Q: What does vdW-DF give for ordered In0.4Ga0.6P (C2)?
A: The CBM effective mass is 0.05 m₀.

Q: What does DFT (PBEsol) give for RuWO5 (Amm2) ((010) in-plane biaxial strain of +1.5%)?
A: The DOS near EF (about ±0.2 eV) is 0.283 states/eV per atom, the elastic strain energy is 8.815 meV atom⁻¹ and the average of the two in-plane principal stresses (tension taken as positive) is 7.466 GPa.

Q: What does DFT (PBE) give for GeSiN2O (Cm)?
A: The computed minimum direct energy gap is 3.407 eV.

Q: What does DFT (r2SCAN) give for TaNbN (Cm) (+0.8% uniaxial strain along [100])?
A: The average volume per atom is 13 Å^3/atom.

Q: What does EAM (force field) give for Cu3Au5 (I4/mmm) (-2.4% [110] uniaxial strain)?
A: The elastic strain energy is 1.786 meV atom⁻¹ and the stress along the uniaxial loading direction (positive for tension) is -1.637 GPa.

Q: What does DFT (PBE) give for zinc-blende GaN (F-43m)?
A: The bulk modulus is 171 GPa.
When GaN (hexagonal, P63mc) is measured, the bulk modulus is 188 GPa.

Q: What does MS2 give for zinc-blende GaP?
A: The formation energy from the elements is -0.4 eV/atom.
Experimentally, it has a formation enthalpy of -103.2 kJ/mol (298 K, tin solution calorimetry).

Q: What does SevenNet-l3i5 (machine-learned potential) give for Ni3Au (R-3m) (+2.25% shear strain between [1-100] and [11-20])?
A: The elastic strain energy is 1.237 meV atom⁻¹ and the shearing stress (τ) is 1.340 GPa.

Task: estimate the DFT (PBEsol) result for Hf7CN6 (R-3m) ((0001) in-plane biaxial strain of -1%).
Answer: DOS near EF (about ±0.4 eV) 0.274 states/eV per atom, elastic strain energy 3.504 meV atom⁻¹ and average of the two in-plane principal stresses (tension taken as positive) -5.018 GPa

Task: estimate the DFT (PBEsol) result for MgSc2Ga2 (P4/mbm) (+1.5% biaxial strain in the (001) plane).
Answer: average volume per atom 20 Å^3/atom
As measured, unstrained MgSc2Ga2 (P4/mbm) has a volume of 20.07 Å³/atom (293 K, diffraction).

Q: What does DFT (PBE) give for ScBN2 (R3) (remark: doubtful: it includes the strain energy of another functional's geometry)?
A: The formation energy from the elements is -1.2 eV/atom.

Q: What does DFT (PBEsol) give for Ca5CdO6 (Cm) (+1.5% [100] uniaxial strain)?
A: The CBM effective mass is 0.42 m₀.